Simulation summary

1. Yb5Au3 (I4/mcm): DFT-r2SCAN real part of the dielectric constant at a wavelength of 633 nm -7.8, optical dielectric constant (imaginary part, 633 nm) 16
2. Cu2F5 (P-1): DFT-r2SCAN ratio of bulk modulus to shear modulus 1.77, P-wave velocity V_P 4.43 km/s, transverse speed of sound 2.51 km/s, mean sound speed 2.80 km/s, Debye characteristic temperature 366 K, κ_ph,min 1.0 W m⁻¹ K⁻¹
3. Zn2Ag8Ca (C2/m): DFT-r2SCAN plasma frequency ω_p 5.70 eV, r.m.s. Fermi speed 9.58 ×10⁵ m/s, ρλ 15.2 ×10⁻¹⁶ Ω m², minimum plasma frequency 5.03 eV, Drude plasma energy (maximum over directions) 6.24 eV, figure of merit ρλ along the optimal transport axis 13.0 ×10⁻¹⁶ Ω m²
4. InZn2Ni8 (C2/m): DFT-r2SCAN mean atoms-in-molecules (AIM) basin volume for Ni 11.5 Å3, mean atoms-in-molecules (AIM) basin volume for Zn 10.9 Å3, mean atoms-in-molecules (AIM) basin volume for In 14.0 Å3
5. Fe2GeO5 (P-1): r²SCAN+U elastic modulus c44 67.9 GPa, elastic modulus c55 94.9 GPa, elastic modulus c66 58.9 GPa, elastic modulus c14 5.0 GPa, elastic modulus c15 -14.1 GPa, elastic modulus c16 -7.4 GPa
6. PuPb2TlBr8 (P2/m): r²SCAN+rVV10 energy above hull (E_hull) 72 meV/atom, cohesive energy E_c 3.28 eV per atom, crystal density 5.66 g cm⁻³, DFT+SOC formation energy -1.204 eV per atom
7. Ga11Ti5 (P4mm): DFT-r2SCAN product of resistivity and electron mean free path along the least favourable axis 65.8 ×10⁻¹⁶ Ω m²
8. Rh3Fr2S4 (Fmmm): r²SCAN+rVV10 Rh 4d orbital occupancy per atom 8.0, mean energy of the filled rhodium 4d states measured from the valence band edge -2.45 eV, S 3p orbital occupancy per atom 4.6, mean energy of the filled sulfur 3p states measured from the valence band edge -3.71 eV
9. Pt8Y3Ca (P3m1): DFT-r2SCAN mean atoms-in-molecules (AIM) basin volume for Ca 12.5 Å3, mean atoms-in-molecules (AIM) basin volume for Y 14.8 Å3, mean atoms-in-molecules (AIM) basin volume for Pt 21.0 Å3
10. LaSbOSe2 (P4/nmm): DFT-HSE06 calculated band gap 0.15 eV; vs lab value: band gap 1.0 eV (powder, diffuse reflectance)
11. ZrHf2As (Cmcm): DFT-r2SCAN product of resistivity and electron mean free path along the least favourable axis 40.1 ×10⁻¹⁶ Ω m²
12. Ca7Sr16Ba6 (I4/mmm): DFT-r2SCAN magnetic moment 0.00 Bohr magnetons per atom
13. NaPuO(PO4) (C2/c): r²SCAN+U mean net atomic charge of Na from Bader analysis 0.91 e, mean net atomic charge of Pu from Bader analysis 2.54 e, mean net atomic charge of P from Bader analysis 3.87 e, mean net atomic charge of O from Bader analysis -1.46 e
14. Li3Ta3TeO12 (P1): DFT-r2SCAN ΔE_f -2.54 eV per atom
15. AlAuCa (P-62m): DFT-r2SCAN spectral width of the hyperbolic regime 0.00 eV, mean imaginary part of the interband dielectric function from 800 to 2500 nm 37
16. Y3BiS6 (R-3): r²SCAN shifted to the HSE06 gap + SOC index of refraction at 589 nm for light polarized perpendicular to the c-axis 2.91, refractive index for 589 nm light polarised parallel to the c-axis 2.83